When ZnO is calculated with PBEsol+D3(BJ), the volume is 11.6 Å³/atom. When it is measured, the volume is 11.90 Å³/atom (293 K, diffraction).